First-principles data

HSEsol predicts that a (001) slab of V$_2$MoO$_6$ (P4$_2$/mnm, #136) (d$_{slab}$ = 4.1 Å) has a computed band gap of 0.00 eV. HSE06 gives a (100)-oriented film of Sr$_2$Ni$_3$ (~8 Å thick, outermost Sr replaced by Eu) a computed band gap of 0.00 eV. r2SCAN gives a (001) slab of Mo$_3$Pt$_2$N (P4$_1$32, #213) (d$_{slab}$ = 8.5 Å) a computed band gap of 0.00 eV. HSE06 predicts that a (010) slab of Sc$_3$Hf$_2$NbN$_6$ (C2/m, #12) (d$_{slab}$ = 4.7 Å) has a computed band gap of 0.00 eV. r2SCAN gives the (100) surface of SrRh2Ga2 (I4/mmm) (8.6 Å film) a computed band gap of 0.00 eV. HSEsol gives the (101) surface of CaLa4Y (P4/mmm) (10.7 Å film) a computed band gap of 0.00 eV. HSE06 gives LaScO$_3$ (R3c, #161) a computed band gap of 5.99 eV. In experiments on LaScO3 (Pnma), the band gap is 6.0 eV (onset of optical conductivity). r2SCAN predicts that a (010) slab of Zr$_2$CoSi (Pmc2$_1$, #26) (d$_{slab}$ = 5.3 Å) has a computed band gap of 0.00 eV. r2SCAN predicts that a (0001) slab of In$_2$Te$_3$ (R$\bar{3}$c, #167) (d$_{slab}$ = 10.0 Å) has a computed band gap of 0.41 eV. When bulk In2Te3 (high-temperature, sphalerite, F-43m) is measured, the band gap is 1.04 eV (298 K). r2SCAN gives Fe$_{13}$In$_3$ (Amm2, #38) a computed band gap of 0.00 eV. HSE06 gives a (110) slab of Ta$_4$WC$_5$ (I4/mmm, #139) (d$_{slab}$ = 8.8 Å) a computed band gap of 0.00 eV. r2SCAN gives MoCoGe4 (Pmc21) a computed band gap of 0.00 eV. LDA predicts that a (010) slab of CuTiGe (Pnma, #62) (d$_{slab}$ = 3.8 Å) has a computed band gap of 0.00 eV. LDA gives BaMgBiH (P4/nmm, #129) a computed band gap of 0.56 eV. HSE06 predicts that a (100) slab of NbNiSi$_2$ (P4/nmm, #129) (d$_{slab}$ = 7.1 Å) has a computed band gap of 0.00 eV. HSE06 gives Zr$_5$Ti$_4$Ir$_4$ (I4/m, #87) a computed band gap of 0.00 eV.